Compound  Symmetry  System  experimental value  Functional  Remark  Result
Sc7NaN7  P4/mmm  -  -  DFT-PBEsol  -  density 3.94 g/cm³; energy above competing phases 94 meV/atom; states at Fermi level 0.10 per eV per atom
orthorhombic cesium indium oxide Cs<sub>3</sub>InO<sub>3</sub>  Cmce  (001) face  -  DFT-r2SCAN  on (001), nearest to Cs and O  barrier to splitting adsorbed H2 in r2SCAN 0.04 eV; transition-state energy for splitting H2 in r2SCAN -0.10 eV
orthorhombic SrLaSc<sub>3</sub>RuSn<sub>2</sub>  Pnma  -  -  DFT-r2SCAN  -  density 5.36 g/cm³; energy above competing phases 201 meV/atom; cohesive energy 4.36 eV/atom; states at Fermi level 0.76 per eV per atom
hexagonal intermetallic Y<sub>2</sub>Co<sub>3</sub>Ga  P6<sub>3</sub>/mmc  (10-12) face  -  RPBE  -  adsorption energy of whole N2 in RPBE -0.84 eV
orthorhombic thorium monosilicide  Cmcm  (041) face  -  r2SCAN+rVV10  -  surface energy 1.38 J/m²
ZnRe2N4  Pbcm  -  -  DFT-r2SCAN  -  energy of formation -0.19 eV per atom
tetragonal lithium copper gallium sulfide Li<sub>3</sub>CuGa<sub>4</sub>S<sub>8</sub>  P-4  -  -  DFT-r2SCAN  -  shear modulus 28 GPa; Young's modulus 72 GPa
YHf2Ir2  I4/mmm  -  -  DFT-r2SCAN  -  volume 21.6 Å³ per atom
tetragonal magnesium metaborate  I-4  (110) face  -  DFT-r2SCAN  -  surface energy 0.99 J/m²
triclinic CdSe<sub>3</sub>I<sub>2</sub>  P-1  -  -  DFT-HSE06  -  theoretical least direct gap 2.23 eV
K4Sn2GeSi  I-4  -  -  DFT-r2SCAN  -  density 2.98 g/cm³; energy above competing phases 11 meV/atom; cohesive energy 2.59 eV/atom
triclinic Pb<sub>4</sub>SiS<sub>5</sub>  P1  -  -  DFT-r2SCAN  -  density 6.15 g/cm³; energy above competing phases 127 meV/atom; cohesive energy 3.59 eV/atom
YMgSiO4F  C2/c  -  -  r2SCAN+rVV10  -  net moment 0.00 μB per atom
tetragonal Zr<sub>2</sub>SiAs<sub>3</sub>  P-4m2  -  -  DFT-r2SCAN  -  shear modulus 58 GPa; Young's modulus 150 GPa
tetragonal scandium iridium silicide ScIr<sub>2</sub>Si<sub>2</sub>  I4/mmm  -  -  DFT-r2SCAN  -  energy of formation -1.06 eV per atom
orthorhombic arsenic pentoxide  Pnna  -  As2O5 (P212121): volume 12.07 Å³/atom (diffraction)  DFT-HSE06  -  volume 13.8 Å³ per atom